Simulation summary

Task: estimate the r2SCAN meta-GGA result for Nb2Mo2CN3 in P3m1, No. 156 (pressure: 6 GPa).
Answer: volume 10.4 Å³/atom

Task: estimate the PET-OMAD-S (machine-learned potential) result for Nb4GaC3 in P63/mmc, No. 194.
Answer: volume 12.6 Å³/atom

Task: estimate the GLLB-SC result for C2H12F6N6Ti in C2/m, No. 12 (pressure: 4 GPa).
Answer: theoretical band gap 4.01 eV

Q: What does rVV10 give for C16H8Se3 in P212121, No. 19?
A: The hole mass (harmonic mean over directions) is 3.517 m_e.

Task: estimate the LAK result for CaCrO4 (calcium chromate) in Imma, No. 74 (remark: doubtful).
Answer: mean electron effective mass 2.68 m_e

Q: What does GGA-PBEsol give for GaSc2N3 in Amm2 (remark: doubtful)?
A: The mean electron effective mass is 0.67 m_e.

Q: What does HSE06 hybrid DFT give for Hf3Pd2Al3 in P-62m, No. 189 (-2% axial strain in the [1-100] direction)?
A: The theoretical band gap is 0.00 eV.

Task: estimate the PBEsol+U+SOC result for Rb2CrCl2Br2 in I4/mmm (spins ferromagnetic).
Answer: density of states within about 0.4 eV of the Fermi level 0.122 states/eV per atom, largest spin moment on one atom 3.887 μB and largest orbital moment on one atom, in size 0.008 μB

Q: What does GGA-PBEsol give for Ni2Cu2Sn3 in Amm2, No. 38?
A: The formation energy is 0.01 eV/atom.

Q: What does DFT-LDA give for CsIBr in C2/m, No. 12 (C2/m-ordered, unlike-pair fraction 100%) (remark: doubtful: it includes the strain energy of another functional's geometry)?
A: The energy relative to the Cm order with 100% unlike pairs is -23.82 meV/atom.

Q: What does PET-OMat-S (machine-learned potential) give for Li2PbSnS2Se2 in P-421m, No. 113?
A: The bulk modulus is 27 GPa.

Q: What does SOGGA give for Al5N3Sb2 in I4/mmm, No. 139 (remark: doubtful: it relaxed to a cell whose proportions differ from the given one's by over 8%)?
A: The formation energy is -0.39 eV/atom.

Task: estimate the r2SCAN meta-GGA result for In2RuAlO6 in R-3, No. 148.
Answer: density 6.935 g/cm³, mean distance to the nearest neighbour 1.962 Å, lattice constant a 5.343 Å, lattice constant c 13.18 Å and mean distance from the In site to its 6 nearest neighbours 2.251 Å

Task: estimate the HSE06 hybrid DFT result for GaBr2 (gallium(II) bromide) in Cm, No. 8.
Answer: theoretical band gap 3.75 eV

As measured, C6H8N2O2 (P21/c) has a volume of 9.31 Å³/atom (293 K, diffraction).
Q: What does HSE06+D3(BJ) give for C6H8N2O2 in P21/c?
A: The volume is 8.7 Å³/atom.

Task: estimate the r2SCAN+rVV10 result for HfZrMoTe6 in P3m1, No. 156.
Answer: density 7.267 g/cm³, mean distance to the nearest neighbour 2.840 Å, lattice constant a 3.845 Å, lattice constant c 20.19 Å and mean distance from the Mo site to its 6 nearest neighbours 2.780 Å

Task: estimate the r2SCAN meta-GGA result for Sc4TaCd5 in P4/mmm, No. 123.
Answer: formation energy -0.14 eV/atom

Q: What does r2SCAN meta-GGA give for AlGaWO6 in P-31c, No. 163?
A: The formation energy is -2.41 eV/atom.

Q: What does GGA-PBEsol give for MgMnRu2 in R-3m?
A: The density is 8.761 g/cm³, the mean distance to the nearest neighbour is 2.579 Å, the lattice constant a is 4.230 Å, the lattice constant c is 10.33 Å and the mean distance from the Ru site to its 8 nearest neighbours is 2.587 Å.

Task: estimate the SevenNet-l3i5 (machine-learned potential) result for Mg2ZrTiPt4Bi4 in I-4, No. 82.
Answer: lowest optical phonon at the zone centre (negative if imaginary) 48.20 cm⁻¹

Task: estimate the BEEF-vdW result for Be4FeGe in F-43m, No. 216 (with the lattice vectors of Be4FeSi).
Answer: longitudinal speed of sound in a polycrystal 8.008 km/s, transverse speed of sound in a polycrystal 4.602 km/s and elastic Debye temperature 749.8 K

Task: estimate the GGA-PBEsol result for MoRuCo2 in I4/mmm, No. 139 (with the lattice vectors of TaRuCo2).
Answer: density of states within about 0.2 eV of the Fermi level 1.238 states/eV per atom, mean Fermi velocity 2.457 10⁵ m/s, spin polarisation near the Fermi level 9.57 % and largest spin moment on one atom 0.100 μB

Q: What does GGA-PBEsol give for ZrGeO4 (zirconium germanate) in I41/amd, No. 141?
A: The elastic Debye temperature is 581.3 K.

Task: estimate the HLE16 result for delafossite AgAlO2 in R-3m (+0.75% uniaxial strain along [11-20]).
Answer: mean electron effective mass 0.48 m_e